First-principles data

crystal; symmetry; case; method; remark; highest zone-center phonon frequency [cm⁻¹]; measured
InAl3PAs3; Pmm2; -2% uniaxial strain along [010]; DFT (PBEsol); without LO-TO splitting; 417; -
Ag2CaSe2; P-3m1; -; DFT (PBEsol); without LO-TO splitting; 189; -
Sc3In2N5; I4/mmm; -; r2SCAN meta-GGA; without LO-TO splitting; 629; -
Ni2Mo; Cmcm; -; DFT (PBEsol); without LO-TO splitting; 283; -
LuGaTe3; Cmc21; -; r²SCAN+D3(BJ); without LO-TO splitting; 224; -
PbK2GeBr6; R3; at 1.5 GPa; DFT-LDA; without LO-TO splitting; 172; -
InTlThF6; P-6; -1.5% biaxial strain in the (0001) plane; DFT (PBEsol); without LO-TO splitting; 444; -
Cd3LiCsO4; Cm; -; MACE-MPA-0 (machine-learned potential); without LO-TO splitting; 468; -
ZnMoTa2; P4/mmm; -; PET-MAD-S 1.6 (machine-learned potential); without LO-TO splitting; 219; -
HgSe (mercury(II) selenide); Pmmn; -; DFT (PBEsol); without LO-TO splitting; 183; HgSe (F-43m): highest zone-centre phonon 133 cm⁻¹ (90 K, Raman scattering)
ZnCdAu2; P4/mmm; -; HSE06 hybrid DFT; without LO-TO splitting; 147; -
Sn2CaBaO6; Imm2; -; rigid-ion Morse (force field); without LO-TO splitting; 843; -
MgHgCd2Se4; Pmm2; on the lattice of Cd2HgMgS4; DFT (PBEsol); without LO-TO splitting; 358; -
W5Fe; P4/mmm; -; DFT (PBEsol); without LO-TO splitting; 234; -
cubic CsCdCl3; Pm-3m; +1.5% biaxial strain in the (001) plane; r2SCAN meta-GGA; without LO-TO splitting; 247; -
GaAcF6; R-3m; at 8 GPa; r2SCAN meta-GGA; without LO-TO splitting; 629; -
Mg4CsPAs2; P4/mmm; +1% biaxial strain in the (100) plane; vdW-DF3-opt1; without LO-TO splitting; 316; -
Rb4ClBr3; Pm-3m; -; r2SCAN meta-GGA; without LO-TO splitting; 100; -
SnMoO4; P213; +3% biaxial strain in the (001) plane; DFT (PBEsol); without LO-TO splitting; 916; SnMoO4 (P213): highest zone-centre phonon 911 cm⁻¹ (nanostructure, Raman)
montroydite (mercury monoxide); -; -1% biaxial strain in the (001) plane; rVV10; without LO-TO splitting; 530; -
ZnAuNiY; R3m; +1.5% biaxial strain in the (0001) plane; DFT (PBEsol); without LO-TO splitting; 203; -
Mg2Pd2Al; Immm; +1.5% uniaxial strain along [001], other dimensions held; PET-OMAD-S (machine-learned potential); without LO-TO splitting; 370; -
Zn2Hg2BeSe5; I-4m2; +2.4% uniaxial strain along [100], other dimensions held; r2SCAN meta-GGA; without LO-TO splitting; 460; -
MoCa2O5; C2; at 3 GPa; HSEsol; without LO-TO splitting; 860; -
MgLa3Y2; P4/mmm; -0.75% uniaxial strain along [110]; MACE-MPA-0 (machine-learned potential); without LO-TO splitting; 185; -
MgScZnSn; F-43m; -; HISS; without LO-TO splitting; 204; -
Cu3SbS4; P-43m; +1.2% uniaxial strain along [111]; DFT (PBEsol); without LO-TO splitting; 310; Cu3SbS4 (I-42m): highest zone-centre phonon 344 cm⁻¹ (film, Raman)
L12 Co3Ti; Pm-3m; -1.2% biaxial strain in the (111) plane; MEAM (force field); without LO-TO splitting; 291; -
CuPb2S3; Immm; -; HSE06 hybrid DFT; without LO-TO splitting; 318; -
NiPtZnTa; I-4m2; -; PET-OMat-S (machine-learned potential); without LO-TO splitting; 211; -
Rb2TeCl4I2; I4/mmm; at 4.5 GPa; DFT (PBEsol); without LO-TO splitting; 296; -
CsRb3AuICl2; Pm; -; DFT (PBEsol); without LO-TO splitting; 124; -